Calculated properties

When Na2ZnSiTe4 [I-4] is calculated with HSE06 hybrid DFT, the computed band gap is 2.6 eV.

When BiGa3Te6 [R3m] (on the lattice of BiSb3Te6) is calculated with TASK, the computed band gap is 0.0 eV.

When MoRh [P2/m] is calculated with HSE06 hybrid DFT, the computed band gap is 0.0 eV. In the lab, MoRh (phase not stated) shows a band gap of 0 eV (a metal, no gap).

When Mn2W [C2/m] is calculated with HSE06 hybrid DFT, the computed band gap is 0.0 eV.

We ran r2SCAN meta-GGA on Lu2InSn3O6 [C2/m] (-1% biaxial strain in the (010) plane) and found that its computed band gap is 0.0 eV.

We ran M08-HX on MgLiVO4 [Cmcm] and found that its computed band gap is 8.7 eV. As measured, it has a band gap of 3.43 eV (powder, UV-Vis diffuse reflectance).

When Pb2Sn2S3Se [Cm] is calculated with HSE06 hybrid DFT, the computed band gap is 0.5 eV.

When AuAgCu [I4mm] is calculated with r2SCAN+SOC, the computed band gap is 0.0 eV.

When La2TaNb3Rh4 [C222] is calculated with HSEsol+SOC, the computed band gap is 0.0 eV.

When Ag2Ni3Zn [P4/mmm] is calculated with HISS+SOC (remark: doubtful: it relaxed to a cell whose proportions differ from the given one's by over 8%), the computed band gap is 0.0 eV.

When ZrFe4Au [F-43m] (-1% biaxial strain in the (001) plane) is calculated with PBEsol+DMFT, the computed band gap is 0.0 eV.

We ran HSE06 hybrid DFT on In2GeTe4 [C2/m] and found that its computed band gap is 0.0 eV.

We ran r2SCAN+SOC on Y2In2GaN5 [R-3m] (-1.5% biaxial strain in the (10-10) plane) and found that its computed band gap is 1.8 eV.

When aluminum diboride [P6/mmm] is calculated with r2SCAN+D3(BJ), the computed band gap is 0.0 eV.

When Ba3CaSbTe2Cl [Immm] is calculated with HISS+SOC, the computed band gap is 1.3 eV.

We ran B3LYP on MoVTe4 [P-6m2] (-1.5% uniaxial strain along [1-100]) (remark: doubtful) and found that its computed band gap is 1.0 eV.

When CsAuCdSe2 [Cmme] (-0.75% biaxial strain in the (001) plane) is calculated with HSE06 hybrid DFT, the computed band gap is 2.7 eV.

When Pt2Pd2Mg [Immm] is calculated with LAK, the computed band gap is 0.0 eV.

We ran rVV10 on O1-nickel dioxide [P-3m1] (+1.6% uniaxial strain along [1-100]) (remark: doubtful: it relaxed to a cell whose proportions differ from the given one's by over 8%) and found that its computed band gap is 0.6 eV.

When HfPb3O8 [Immm] is calculated with PBEsol0, the computed band gap is 2.3 eV.

When Sc2S2Te [Immm] (+3% biaxial strain in the (100) plane) is calculated with GW (G₀W₀@HSE06), the computed band gap is 2.0 eV.

When rhombohedral perovskite BiAlO3 (+2.25% shear strain between [1-100] and [11-20]) is calculated with r2SCAN meta-GGA, the computed band gap is 3.4 eV.

We ran HSE06 hybrid DFT on Cd2Si2AsN3 [C2] and found that its computed band gap is 1.1 eV.

When CsPH2 [Imm2] is calculated with DD-RSH-CAM, the computed band gap is 4.1 eV.